First-principles data

Ba₂SrMn₂O₆ [I4/mmm]; PBE+U; volume per atom 15.2 Å^3/atom
nickel monogermanide [P2₁3]; DFT (PBE); volume per atom 13.3 Å^3/atom; vs expt.: NiGe (Pnma): volume = 13.40 Å³/atom (diffraction)
ordered CoP₀.₅As₀.₅ [Pmc2₁], (001) biaxial strain, ε = -2.4%; DFT (PBEsol); volume per atom 11.8 Å^3/atom
Cs₂PbGeI₆ [P4/mmm], 1.5 GPa; DFT (PBE); volume per atom 44.7 Å^3/atom
ordered Ge₀.₅Si₀.₅P [P3m1], 2 GPa; DFT-LDA; volume per atom 21.2 Å^3/atom
Pb2ZrTiO6 [Amm2], +4.5% biaxial strain in the (001) plane; MACE-MPA-0 (machine-learned potential); volume per atom 15.1 Å^3/atom
hcp Cd [P63/mmc], -3% biaxial strain in the (10-10) plane; DFT (PBEsol); volume per atom 21.0 Å^3/atom; vs expt.: unstrained Cd (P63/mmc): volume = 21.59 Å³/atom (diffraction)
Cr2ZrCN2 [I4mm], -1.2% biaxial strain in the (001) plane; DFT (PBEsol); volume per atom 9.7 Å^3/atom